Simulation summary

[HSE] LuScTe (P4/nmm): calculated band gap = 0.00 eV
[vdW-DF3-opt1] CdHg₃Se₃Te (R3m): calculated band gap = 0.00 eV
[HISS+SOC] Ba₂AuP (Fm3̄m), (111) in-plane biaxial strain of -0.75%: calculated band gap = 1.05 eV
[N12-SX] SrMoF₆ (P312), (112̄0) in-plane biaxial strain of +0.8%: calculated band gap = 2.21 eV
[HSE] RuGa₂ (Fddd), (001) in-plane biaxial strain of +1.5%: calculated band gap = 0.69 eV [measured: unstrained RuGa2 (Fddd): optical gap 0.85 eV (300 K, direct)]
[HSE] Zr₂HgI₂Br₂ (C2/m) (remark: doubtful: it relaxed to a cell whose proportions differ from the given one's by over 8%): calculated band gap = 1.05 eV
[TASK] ordered In₀.₅Al₀.₅P (P3m1): calculated band gap = 2.35 eV [measured: In0.5Al0.5P (alloy, F-43m): smallest direct gap 2.69 eV (film, 5 K)]
[HSE] zircon-type calcium chromate: calculated band gap = 3.55 eV
[HSE] Ca₂AgAl₇ (P4̄m2): calculated band gap = 0.00 eV
[HISS] tantalum phosphide (Pnma): calculated band gap = 0.00 eV [measured: TaP (I41md): band gap 0 eV (metallic, no gap)]
[rVV10] BiAsSe₃ (R3m), at a pressure of 3 GPa: calculated band gap = 0.20 eV
[SCAN0] Hf₃SnO₈ (I4̄2m): calculated band gap = 6.72 eV
[DD-r2SCANH] Ga₄AlP₄As (Imm2), (010) in-plane biaxial strain of -0.8%: calculated band gap = 2.20 eV
[LDA (VWN)] Ta₂ZrCN₂ (P3m1): calculated band gap = 0.00 eV
[PBEsol+D3(BJ)] NaRbBi₂Se₄ (C2): calculated band gap = 0.78 eV
[GGA-PBEsol] lanthanum diselenide (Immm), (010) in-plane biaxial strain of +0.75%: calculated band gap = 0.78 eV [measured: LaSe2 (P21/c): band gap 1.06 eV (film, optical transmission)]